B2 RbH
functional: HSE06
calculated band-gap energy: 3.3 eV
experiment: RbH (Fm-3m): optical gap 4.91 eV (at an unstated temperature, by optical transmission)